Mo₂Ga₂C (P6₃/mmc) by DFT (r2SCAN) => volume 14.5 Å^3/atom
AgAlSiTe4 (I-4) by r2SCAN+rVV10 => net magnetic moment μ 0.00 μB per atom
titanium silicocarbide (P6₃/mmc), single sulfur impurity atom by DFT (r2SCAN) => enthalpy of solution of S substituting for C -0.75 eV, enthalpy of solution of S substituting for C at the solubility limit 1.97 eV, S_C defect relaxation volume ΔV_rel 7.9 Å3
Ni16P32S (R3), no spin by DFT (r2SCAN) => formation energy -0.36 eV/atom
MnFeCo₆ (Amm2) by DFT (r2SCAN) => formation energy -0.11 eV/atom
Hf₃Sb₃H (Cmcm), spin-paired calculation by DFT (r2SCAN) => volume 19.8 Å^3/atom
CsHoCdTe₃ (Cmcm) by r2SCAN+rVV10 => volume 36.8 Å^3/atom [experiment: volume = 36.72 Å³/atom (293 K, diffraction)]
Ag₂CdGeTeSe₃ (Cm) by r2SCAN+rVV10 => formation energy -0.29 eV/atom